orthorhombic Sc2NiSn6 (Cmmm)
functional: DFT-r2SCAN
Bader volume averaged over Sc sites: 13.1 Å^3
Bader volume averaged over Ni sites: 14.8 Å^3
Bader volume averaged over Sn sites: 26.8 Å^3

cubic Na2CdPb (F-43m)
functional: DFT-r2SCAN
average volume per atom: 25.0 Å³/atom
measured: volume = 25.22 Å³/atom (diffraction)